Measurements on In0.75Ga0.25P (P63mc) find a band gap of 1.6 eV (nanostructure, 10 K, photoluminescence assigned to band-to-band emission). When In3GaP4 in R3m (on the lattice of In3GaAs4) is calculated with WC, the calculated band-gap energy is 0.0 eV. When Li6O2ClBr in P4/mmm (+1% biaxial strain in the (001) plane) is calculated with MACE-MPA-0 (machine-learned potential) (remark: without LO-TO splitting), the highest optical phonon frequency at Γ is 553 cm⁻¹. We ran PET-OMAD-S (machine-learned potential) on HfSn3O8 in P-42m (at 2 GPa) and found that its volume per atom is 11 Å3/atom. When InAl3As4 in Amm2 (-0.5% biaxial strain in the (010) plane) is calculated with r2SCAN, the calculated band-gap energy is 1.6 eV. When CdZnF4 in Cmmm is calculated with PBEsol, the calculated lowest direct band-gap energy E_dir is 2.848 eV. We ran PBEsol on a sheet of In2GaSe2S (-0.75% uniaxial strain along a shortest lattice vector) and found that its in-plane transverse strain is 0.207 %. When Pd3Zn3Al2 in Pmm2 (pressurized to 6 GPa) is calculated with PET-OMat-S (machine-learned potential), the volume per atom is 14 Å3/atom. We ran rVV10 on WRe3S4Te4 in P3m1 and found that its volume per atom is 22 Å3/atom. We ran optB88-vdW on CsCl-type ScAl ((001) biaxial strain, ε∥ = -1.5%, ε⊥ = 0) and found that its calculated band-gap energy is 0.0 eV. When InGa3Se2S2 in P3m1 (+1% biaxial strain parallel to (0001)) is calculated with HSE06@PBE, the calculated lowest direct band-gap energy E_dir is 1.455 eV. We ran r2SCAN on BiAl3O6 in Cm (remark: doubtful: it includes the strain energy of another functional's geometry) and found that its enthalpy of formation is -2.5 eV/atom. We ran PBE+D3(BJ) on SbGaSe2Te in Pm (under uniaxial strain of +4.5% in the [100] direction, other dimensions fixed) and found that its applied uniaxial stress (σ > 0 for tension) is 0.987 GPa. We ran r2SCAN on AuCrO2 in R-3m (remark: not the ground state; without LO-TO splitting) and found that its highest optical phonon frequency at Γ is 652 cm⁻¹. When Ge3Si3N8 in R3 is calculated with PBEsol (remark: doubtful), the hole eff. mass (directional harmonic avg.) is 1.468 m_0. When bct Sn in I4/mmm is calculated with PBEsol, the average DOS within approximately ±0.2 eV of the Fermi level is 0.514 states/eV per atom, the mean magnitude of the group velocity on the Fermi surface is 15.49 10⁵ m/s, the single-crystal elastic constant C11 is 66.39 GPa, the single-crystal elastic constant C12 is 50.04 GPa, the single-crystal elastic constant C13 is 53.89 GPa and the single-crystal elastic constant C33 is 49.52 GPa. When InGaAlP3 in P3m1 (-2% biaxial strain parallel to (0001)) is calculated with PBE, the volume per atom is 22 Å3/atom.